DFT results

Q: What does PET-OMat-S (machine-learned potential) give for neutral V_La (site 2 of 3) in La5 O12 Ti2 in C2/m, #12 (38-atom cell, μ_i = μ_i(pure element))?
A: The ΔE_f is 13.32 eV.

Task: estimate the GGA-PBEsol result for Ag1 Ta1 in Pm-3m, #221 (remark: doubtful: two programs disagree under PBEsol).
Answer: n(589 nm) 2.387 and extinction coefficient at 193 nm 2.489

Task: estimate the r²SCAN result for Si substituting for Ga (site 5 of 6) in Ga6AlSb7 in P1 (1 in 12) (remark: doubtful: it includes the strain energy of another functional's geometry).
Answer: substitutional energy 1.43 eV

Q: What does HSE give for I_Te in ordered PbS0.25Se0.5Te0.25 in P2/m, #10 (1/4 substitution)?
A: The theoretical largest eigenvalue gap in the neighborhood of the Fermi level is 0.665 eV and the theoretical E_LUMO − E_HOMO is 0.000 eV.

Task: estimate the r²SCAN result for a slab model of the (11-20) surface of Cu1 In2 Ni2 (around 8 Å in thickness, indices relative to the ordered structure's axes).
Answer: WF 4.45 eV

Q: What does r²SCAN+rVV10 give for Sb_P in F2 O6 P2 Ti1 in P-3, #147 (1/6 substitution)?
A: The substitutional energy is 4.84 eV.

Q: What does r²SCAN give for Ge substituting for Ga in V2GaC in P63/mmc (1 in 8)?
A: The lattice parameter a is 2.925 Å, the unit-cell parameter c is 12.69 Å, the average nearest-neighbor distance at the 12-coordinate dopant site is 2.792 Å and the relative change in volume per atom is -0.089 %.

Q: What does GGA-PBEsol give for the (010) Au4 Cu5 Zn1 surface in C2/m, #12 (7.7 Å slab)?
A: The density of states within about 0.2 eV of the Fermi energy is 0.330 states/eV per atom.

Task: estimate the HSE result for the (010) Cu2 Ge1 S3 surface in Imm2, #44 (16.5 Å slab) (remark: doubtful: it includes the strain energy of another functional's geometry).
Answer: surface energy 0.27 J/m²

Q: What does TM give for neutral V_Pt (11-fold site) in Pt5 Sc1 Si1 in P4/mmm, #123 (cell size N_atoms = 28)?
A: The density of states within about 0.4 eV of the Fermi energy is 0.332 states/eV per atom.

Task: estimate the MACE-MPA-0 (machine-learned potential) result for Cu2 Fe2 Ni2 Pd1 in P-1, #2.
Answer: polycrystalline transverse sound velocity 2.626 km/s and θ_D from elastic constants 379.5 K

Task: estimate the r²SCAN+SOC result for In substituting for Si in Sc6SiS5 in C2/m (1 in 4) (remark: doubtful: it includes the strain energy of another functional's geometry).
Answer: substitutional energy 1.86 eV

Q: What does r²SCAN-L give for the (110) La5 P4 S1 surface in I4/mmm, #139 (11.9 Å slab)?
A: The density of states within about 0.2 eV of the Fermi energy is 0.240 states/eV per atom.

Q: What does LDA give for Al2 Au1 Pt1 in P21/c, #14 (remark: doubtful: it includes the strain energy of another functional's geometry)?
A: The formation energy is -0.73 eV atom⁻¹.

In the lab, FePd3 (Pm-3m) shows an ordered moment of 2.86 μB (for Fe, ordered alloy, neutron diffraction).
Q: What does r²SCAN give for L12 FePd3?
A: The density of states within about 0.4 eV of the Fermi energy is 0.764 states/eV per atom, the electron spin polarization in an energy window around E_F is -45.72 % and the maximum atom-resolved spin moment is 3.510 μB.

Task: estimate the GW (G₀W₀@r²SCAN) result for Ca2 Sn1 Te3 in C2/m, #12.
Answer: theoretical largest eigenvalue gap in the neighborhood of the Fermi level 1.682 eV and theoretical E_LUMO − E_HOMO 1.682 eV

Q: What does MACE-MPA-0 (machine-learned potential) give for neutral V_Ge (next to 2 Si and 2 Sn) in ordered Sn0.25Si0.25Ge0.5 in Pm, #6 (32-atom cell, μ_i = μ_i(pure element))?
A: The ΔE_f is 1.40 eV.

Q: What does HSE give for the (010) surface of KTlCu2Cl4 in I222 (14.7 Å film)?
A: The theoretical E_g (direct) is 4.147 eV.

Q: What does GGA-PBEsol give for Ga_Si (6-fold site) in Pt2 Si3 in P63/mmc, #194 (1/24 substitution)?
A: The density of states within about 0.4 eV of the Fermi energy is 0.292 states/eV per atom.

Task: estimate the r²SCAN result for Fe_Ru in Ru1 Ta6 V1 in I4/mmm, #139 (1/4 substitution).
Answer: density of states within about 0.4 eV of the Fermi energy 0.955 states/eV per atom

Q: What does GGA-PBEsol give for Ni substituting for Pd in Mg5PdZn2 in Fmmm (1 in 4)?
A: The density of states within about 0.4 eV of the Fermi energy is 0.334 states/eV per atom.

Q: What does MACE-MPA-0 (machine-learned potential) give for Fe3 Ru1 Ta2 in P63/mmc, #194?
A: The lowest zone-centre optic mode frequency (negative when imaginary) is 55.94 cm^-1.

Task: estimate the GGA-PBEsol result for a neutral Na vacancy (site 2 of 2) in NaAuGe in Imm2 (24-atom cell).
Answer: density of states within about 0.4 eV of the Fermi energy 0.343 states/eV per atom

Experiment gives Fe2CoGe (F-43m) a saturation moment per atom of 1.25 μB (polycrystal, 5 K, SQUID magnetometry at 5 T).
Task: estimate the r²SCAN result for inverse Heusler Fe2CoGe.
Answer: total magnetic moment per atom 1.47 μB per atom

Q: What does MGGAC give for Bi2 Cl1 In1 Se4 in C2/m, #12 (remark: doubtful)?
A: The theoretical largest eigenvalue gap in the neighborhood of the Fermi level is 1.911 eV and the theoretical E_LUMO − E_HOMO is 1.911 eV.

Q: What does GGA-PBEsol give for the (100) ordered Mg0.4Cd0.2Zn0.4Te surface in I-4m2, #119 (6.7 Å slab)?
A: The conduction band minimum below the vacuum level is 3.72 eV.

Q: What does GGA-PBEsol give for Fe5 Pt1 V2 in C222, #21 (remark: doubtful)?
A: The mean nearest-neighbour (NN) distance of iron for a coordination number of 12 is 2.553 Å.

Task: estimate the GGA-PBEsol result for the (100) Hf1 Pd2 Pt1 surface in I4/mmm, #139 (4.0 Å slab).
Answer: theoretical energy band gap 0.00 eV

Q: What does r²SCAN+D3(BJ) give for neutral Te_Ti (9-fold site) in Te2 Ti3 in I4/mmm, #139 (cell size N_atoms = 45)?
A: The average outward movement of the atoms coordinating the defect site is 0.162 Å and the displacement d_max of the most displaced host atom is 0.390 Å.

Q: What does HSEsol give for ordered Ba0.5Sr0.5Ge in Pmc21, #26?
A: The density of states within about 0.4 eV of the Fermi energy is 0.293 states/eV per atom.

Q: What does vdW-DF give for V4Pd in Fmmm (remark: doubtful: it includes the strain energy of another functional's geometry)?
A: The formation energy is -0.06 eV atom⁻¹.

Q: What does LDA give for the (001) NaCl-type AgF surface (7.3 Å slab) (remark: doubtful: it includes the strain energy of another functional's geometry)?
A: The surface energy is 0.49 J/m².